Calculated properties

With HSE06+D3(BJ), we obtain for Br3 H2 I2 In1 (space group P1, triclinic) a volume per atom of 31 Å³ per atom. With HSE12, we obtain for SrAu5 (space group P6/mmm) a theoretical VBM–CBM gap of 0.0 eV. With DFT (PBEsol), we obtain for Ba1 Pd1 Sn3 (space group I4mm, tetragonal) a N(E) within ~0.2 eV of E$_{F}$ of 0.341 states/eV per atom, a direction-averaged Drude plasma frequency of 4.554 eV, an intraband plasma frequency ω$_{p}$ (E ∥ ab) of 4.880 eV, an intraband plasma energy for polarisation parallel to the c axis of 3.821 eV, an orientationally averaged ρλ figure of merit of 19.04 10⁻¹⁶ Ω m² and a resistivity–mean free path product in the basal plane of 17.18 10⁻¹⁶ Ω m². Calculations on ordered In$_{0.5}$Ga$_{0.5}$P$_{0.25}$Sb$_{0.75}$ (space group P3m1, trigonal) with PET-MAD-S 1.6 (machine-learned potential) yield a C44 of 21.76 GPa, a Poisson's ratio (Hill) of 0.272, an estimated Vickers hardness (empirical correlation) of 4.019 GPa, a polycrystalline longitudinal sound velocity of 3.971 km s⁻¹, a polycrystalline transverse sound velocity of 2.223 km s⁻¹ and a Debye characteristic temperature from elastic data of 238.4 K. With DFT (PBEsol), we obtain for Na2LiTaO4 (space group Cm) an average ε$_{∞}$ of 3.583 and a direction-averaged n(0) of 1.893. Calculations on Hg4ZnSe4Te (space group Imm2) with Stillinger-Weber (force field) (remark: without LO-TO splitting) yield an ω$_{max}$(Γ) of 298 cm⁻¹. Calculations on C49 ZrSi$_{2}$ (uniaxially strained by -1.5% along [100]) with r2SCAN meta-GGA (remark: without LO-TO splitting) yield an ω$_{max}$(Γ) of 460 cm⁻¹. Calculations on 2H-ScCuO2 (space group P63/mmc) (-2% uniaxial strain along [1-100]) with r²SCAN+D3(BJ)-ATM yield a static dielectric constant ε$_{0}$ of 12. Calculations on ordered LiHgP$_{0.5}$Sb$_{0.5}$ (space group R3m, rhombohedral) (uniaxial strain ∥ [1$\bar{1}$00]: -1.5%, transverse dimensions constant) with OFR2 yield a theoretical VBM–CBM gap of 0.0 eV. With DFT (PBEsol), we obtain for GeTe2 (space group Pbcn) (+6.75% shear strain between [100] and [001]) a minimum optical phonon frequency ω$_{min}$ at the Γ point (imaginary modes negative) of 15.38 cm⁻¹. Calculations on Rh3 Sb1 (space group Pm$\bar{3}$m, cubic) ((001) plane strained biaxially by -1.2%) with PET-OMat-S (machine-learned potential) yield a minimum optical phonon frequency ω$_{min}$ at the Γ point (imaginary modes negative) of 115.1 cm⁻¹. With PET-OMat-S (machine-learned potential), we obtain for Mo1 N4 Zn3 (space group Pmn2$_{1}$, orthorhombic) ((001) plane strained biaxially by -2%) a strain energy of 8.265 meV per atom and an average of the two in-plane principal stresses (tension taken as positive) of -5.354 GPa. Calculations on Au1 Cr1 O2 (space group R$\bar{3}$m, rhombohedral) (same cell size and shape as AuNiO$_{2}$) with r2SCAN meta-GGA yield a max. atomic spin moment m$_{s}$ of 2.559 Bohr magnetons. With HSE06 hybrid DFT, we obtain for C7 Si4 Ti3 (space group R3m, rhombohedral) ((10$\bar{1}$0) plane strained biaxially by +1%) a volume per atom of 12 Å³ per atom. Calculations on Ba2AlTaO6 (space group Pmmm) (on the lattice of Pb2AlTaO6) with DFT (PBEsol) yield a mean nearest-neighbour distance of 2.099 Å and a mean bond length between the Ba site and its 12 nearest neighbours of 2.784 Å. Calculations on Pb5 Sn1 Te6 (space group C2/m, monoclinic) with HISS (remark: doubtful) yield an electron effective mass of 0.14 m0. With DFT (PBEsol), we obtain for B1 Na1 O2 (space group I$\bar{4}$2d, tetragonal) a C33 of 187.6 GPa, a C44 of 114.3 GPa, a Poisson's ratio (Hill) of 0.247, a polycrystalline longitudinal sound velocity of 9.275 km s⁻¹, a polycrystalline transverse sound velocity of 5.376 km s⁻¹ and a Debye characteristic temperature from elastic data of 871.6 K. Calculations on Ge2 Ta1 V2 W1 (space group P4mm, tetragonal) with mBEEF yield a N(E) within ~0.4 eV of E$_{F}$ of 0.623 states/eV per atom. With r2SCAN meta-GGA, we obtain for AgAl3As2Te2 (space group P-4m2) (+0.8% biaxial strain in the (100) plane) (remark: doubtful) a static dielectric constant ε$_{0}$ of 10. With HSE06 hybrid DFT, we obtain for Sc4S (space group R-3m) (at 2 GPa) a minimum optical phonon frequency ω$_{min}$ at the Γ point (imaginary modes negative) of 87.26 cm⁻¹. Calculations on Cd1 Pb1 Se2 Sn1 Te1 (space group Imm2, orthorhombic) with HSE06 hybrid DFT yield a volume per atom of 28 Å³ per atom. With DFT (PBEsol), we obtain for Al6 Nb2 Ni3 Rh1 (space group I4mm, tetragonal) (pressurized to 10 GPa) (remark: without LO-TO splitting) an ω$_{max}$(Γ) of 396 cm⁻¹. Experiment gives LiBO2 (P21/c) a volume of 9.26 Å³/atom (diffraction). With PET-MAD-S 1.6 (machine-learned potential), we obtain for γ-LiBO$_{2}$ a volume per atom of 7 Å³ per atom. Calculations on IrRhPt10 (space group I4/mmm) with r²SCAN+SOC yield a volume per atom of 15 Å³ per atom.